Simulation summary

compound & space group & case & functional & remark & result & experiment \\
\hline
Ba$_3$NiO$_5$ & I4/mcm, no. 140 & - & r²SCAN & - & density of states within about 0.4 eV of the Fermi energy 0.442 states/eV per atom; spin polarization near the Fermi level -65.02 %; largest single-site spin moment (m$_{max}$) 1.979 μB & - \\
ZrS$_2$ (zirconium disulfide) & R$\bar{3}$m, no. 166 & freestanding sheet, N = 5 layers & optB86b-vdW & - & E$_{vac}$ − E$_{VBM}$ 6.49 eV & ZrS2 (P-3m1): ionisation energy 6.9 eV (single crystal, (001) face, photoemission threshold) \\
BeMg3S4 & I-42m & - & HSE06 & - & mass per unit volume 2.153 g/cc; nearest-neighbor distance averaged over all atoms 2.254 Å; mean interatomic distance between magnesium and its 4 nearest neighbouring atoms 2.443 Å & - \\
SrGaAlS4 & P4/nbm & (100) surface, 11.0 Å film & PBEsol & - & surface formation energy 0.29 J/m² & - \\
Ca$_3$Ni$_4$In$_4$ & I$\bar{4}$3m, no. 217 & (001) slab, film 11.5 angstroms in thickness & HSE06 & - & computed energy gap 0.00 eV & - \\
PdAl$_2$ & Fm$\bar{3}$m, no. 225 & cobalt replacing palladium, 1 out of 8 & HSE06 & - & density of states within about 0.4 eV of the Fermi energy 0.358 states/eV per atom & - \\
Zn$_3$S$_2$Se & P31m, no. 157 & (10$\bar{1}$0) slab, film 17.3 angstroms in thickness & LDA & doubtful: it includes the strain energy of another functional's geometry & surface formation energy 0.52 J/m² & - \\
H$_2$MnPCO$_6$ & C2/m, no. 12 & - & r²SCAN & - & largest single-site spin moment (m$_{max}$) 4.423 μB & - \\
antiperovskite Ba$_3$SnO & Pm$\bar{3}$m, no. 221 & phosphorus replacing tin, 1 out of 7 & PBEsol & - & energy of substitution 0.15 eV & - \\
Sc3RhGa2 & P4/mmm & neutral Ga vacancy, 24-atom cell & r²SCAN & - & greatest distance moved by any host atom 0.203 Å & - \\
Ca5Ge3H & I4/mcm & - & r²SCAN & - & lattice parameter a 7.722 Å; c lattice constant 14.43 Å & a = 7.722, c = 14.66 Å \\
Pd$_8$ZnIn$_2$ & - & film with its surfaces parallel to the (110) planes, with a thickness of about 12 Å, orientation given in the ordered crystal's own axes & r²SCAN & - & computed energy gap 0.00 eV & - \\
GaNbO$_4$ (gallium niobate) & Pnc2, no. 30 & - & PBEsol & without LO-TO splitting & highest-frequency Γ mode without LO–TO splitting 838 1/cm & - \\
ordered ScTe$_{0.5}$Se$_{0.5}$ & R$\bar{3}$m, no. 166 & neutral tellurium-site vacancy, relative to the pure elements, supercell of 28 atoms & PET-MAD-S 1.6 (machine-learned potential) & - & defect formation energy 3.46 eV & - \\
MnRuFeAl & R3m, no. 160 & - & PBEsol+DMFT & - & largest long-lived d-shell local moment in the paramagnetic state 2.579 μB; largest instantaneous d-shell magnetic moment 2.972 μB & - \\
TaWN$_2$ & Cmc2$_1$, no. 36 & - & PET-OMAD-S (machine-learned potential) & - & V/N 10.4 Å^3/atom & - \\
LaZnSi & I4$_1$md, no. 109 & (110) slab, film 6.0 angstroms in thickness & r2SCAN+SOC & - & work function φ 3.38 eV & - \\
HfZrAg & P4/mmm, no. 123 & (110) slab, film 9.0 angstroms in thickness & r²SCAN & - & work function φ 3.79 eV & - \\
chalcopyrite CuBSe$_2$ & I$\bar{4}$2d, no. 122 & palladium replacing copper, Pd doping level: 25% & LMBJ & - & net spin magnetisation per cell 1 μB; largest single-site spin moment (m$_{max}$) 0.492 μB & - \\
ScHfIrCo & F-43m & (110) surface, 9.0 Å film & PBEsol+DMFT & - & largest long-lived d-shell local moment in the paramagnetic state 0.403 μB; largest instantaneous d-shell magnetic moment 1.503 μB; quasiparticle mass renormalization 1.424 & - \\
Zr$_4$TiPt & Amm2, no. 38 & - & r²SCAN & - & heat of formation -0.33 eV per atom & - \\
Li$_2$CaGe & Fm$\bar{3}$m, no. 225 & - & HSE12s+SOC & - & computed smallest direct gap 0.354 eV & - \\
Ag$_4$CuZn$_5$ & P4/mmm, no. 123 & (110) slab, film 8.4 angstroms in thickness & PET-MAD-S 1.6 (machine-learned potential) & - & surface formation energy 1.04 J/m² & - \\
1T-palladium diselenide & - & (11$\bar{2}$0) slab, film 3.8 angstroms in thickness & rMGGAC & - & work function φ 4.55 eV & PdSe2 (puckered pentagonal layered, Pbca): work function 4.88 eV (film, 20 layers, Kelvin probe force microscopy) \\